When Y2Mo4O15 (P2_1/c) is calculated with DD-r2SCANH with spin-orbit coupling, the theoretical bandgap energy is 6.21 eV. Experimentally, it has a band gap of 3.5 eV (monoclinic, powder, UV-vis diffuse reflectance).